Computed values

| compound | symmetry | system | method | remark | result | experiment |
|---|---|---|---|---|---|---|
| BaPbZr2O6 | Pm | - | GGA-PBEsol | - | direction-averaged hole mass m_h (harmonic mean) 0.695 m_e | - |
| NaLaHf2O6 | P4/mmm | - | r²SCAN | - | V/N 13.7 Å³/atom | - |
| HfSnS2Se2 | - | ultrathin sheet, uniaxially strained in-plane by -1%, normal to a shortest lattice vector | MS2 | doubtful | CBM depth below vacuum 6.12 eV | - |
| hexagonal MnTe (manganese telluride) | P63/mmc, No. 194 | (0001) plane strained biaxially by -0.5% | GGA-PBE | - | maximum atom-resolved spin moment 4.501 μB; energy relative to the unstrained structure 0.365 meV/atom; mean in-plane stress (negative in compression) -0.442 GPa | MnTe (P63/mmc): ordered moment 4.62 μB (for Mn, at 2 K, by neutron diffraction, on a single crystal) |